Calculated properties

PBE run on CoFe intermetallic (space group Cmmm), (010) surface, 4.0 Å film finished: work function = 3.56 eV
r²SCAN+rVV10 run on titanium tantalum silicide (TiTaSi4) (space group F222), (110) surface, 4.1 Å film finished: work function = 3.87 eV
PBEsol run on vanadium niobium oxide (VNbO4) (space group Imm2), (100) surface, 7.9 Å film finished: work function = 4.11 eV
PBEsol run on Ga2AuBi3 intermetallic (space group P6/mmm), (11-20) surface, 5.4 Å film finished: work function = 3.99 eV
PW91 run on niobium molybdenum nitride (NbMoN2) (space group P-6m2), (11-20) surface, 5.9 Å film finished: work function = 3.75 eV
PBEsol run on HfSnSeS3, 2D slab finished: work function = 6.29 eV
RPBE run on hexagonal MoP, (11-20) surface, 8.1 Å film finished: work function = 4.22 eV
PBE+D3(BJ) run on Cu3Sn intermetallic (space group P63/mmc), (0001) surface, 8.5 Å film finished: work function = 4.42 eV
vdW-DF-cx run on 2H-TaS2, 2D slab, 1 layer finished: work function = 6.09 eV; vs measured: TaS2 (P63/mmc): work function 5.6 eV
rVV10 run on Nb3Sn intermetallic, slab cut parallel to the (111) plane, about 7 Å thick, with Au for the outermost Sn finished: work function = 4.84 eV
PBEsol run on B1 PbSe, (110) surface, 10.8 Å film finished: work function = 4.42 eV
PBE run on PdPtTe2 (space group C2/m), (001) surface, 20.3 Å film finished: work function = 4.80 eV
rVV10 run on Ta3NbS8 (space group P-3m1), sheet, 1 layer finished: work function = 5.34 eV
PBEsol run on Ti2MoSi6 (space group C222), (001) surface, 12.9 Å film finished: work function = 3.74 eV
LDA run on AgCuAl intermetallic, slab cut parallel to the (100) plane, about 8 Å thick, with Pt for the outermost Ag finished: work function = 4.76 eV
rev-vdW-DF2 run on 3R-NbS2 (space group R3m), 2D slab, 5 layers finished: work function = 6.32 eV
PBEsol run on TiNbRu4Al2 intermetallic (space group R-3m), (10-10) surface, 5.0 Å film finished: work function = 4.27 eV
PBE run on hafnium zirconium carbide (Hf2ZrC3) (space group Immm), (001) surface, 5.0 Å film finished: work function = 3.71 eV
r²SCAN run on yttrium boride (YB4) (space group P4/mbm), (100) surface, 7.1 Å film finished: work function = 3.67 eV; vs measured: YB4 (phase not stated): work function 3.45 eV (1890 K, effective work function, approximate, thermionic emission)
PBE run on BSb, neutral B vacancy in a sheet, 32-atom cell finished: work function = 4.71 eV
PBEsol run on Nb2AsP (space group Imm2), (010) surface, 5.2 Å film finished: work function = 4.54 eV
r²SCAN run on D019 Ti3In (space group P63/mmc), (0001) surface, 4.7 Å film finished: work function = 4.30 eV
LDA run on Pt3Se4Te2 (space group P3m1), sheet, 2 layers (remark: doubtful) finished: work function = 5.11 eV
PBEsol run on tungsten phosphide (WP) (space group P-6m2), (11-20) surface, 6.4 Å film finished: work function = 4.67 eV